CuCrO2 [P63/mmc], spins parallel; HSE; largest local magnetic moment (spin contribution): 2.895 μ_B; vs measured: CuCrO2 (R-3m): ordered moment 2.8 μB (single crystal, for Cr, 5 K, neutron diffraction)
Cu2CrSe4 [C2]; r²SCAN+rVV10; average DOS within approximately ±0.4 eV of the Fermi level: 0.469 states/eV per atom; spin polarization P close to the Fermi level: 45.91 %; largest local magnetic moment (spin contribution): 1.053 μ_B